Simulation summary

1. Cu6SeTe5 [Cm]: AM05 density of states within about 0.4 eV of the Fermi level 0.399 states/eV per atom
2. rhombohedral W4CoNi [R-3m, no. 166]: PET-OMat-S (machine-learned potential) formation energy 0.72 eV/atom
3. trigonal NbTa2C2Si [P-3m1, no. 164]: PBEsol volume 12.9 Å³/atom
4. cubic PbFCl [F-43m, no. 216]: HSE06@PBE theoretical band gap 4.78 eV [experiment: PbFCl (P4/nmm): optical gap 4.59 eV (single crystal, transmission edge)]
5. thortveitite (Sc2Si2O7) [C2/m]: B3LYP theoretical smallest direct gap 6.669 eV
6. cubic LiAg2Ga [Fm-3m, no. 225]: PBE+D3 density of states within about 0.2 eV of the Fermi level 0.266 states/eV per atom, mean Fermi velocity 12.35 10⁵ m/s
7. LuAgNF [R3m]: PBE+D3(BJ) volume 14.9 Å³/atom
8. W2MoS6, sheet, uniaxial strain εyy = +0.8%, y in-plane and ⊥ shortest lattice vector: PBE electron affinity 3.98 eV